Simulation summary

PBE+U run on tetragonal SrTiO₃(100) surface, 5.6 Å film finished: computed band-gap energy = 3.41 eV; vs observed: bulk SrTiO3 (I4/mcm): band gap = 3.2 eV (single crystal, 4.2 K, spectroscopic ellipsometry)